Crystal	Case	lab value	Functional	Volume per atom [Å³/atom]
NaCl-type gallium(III) nitride	+4.5% isotropic strain within the (110) plane	unstrained GaN (P63mc): volume 11.52 Å³/atom (diffraction)	DFT-LDA	10.0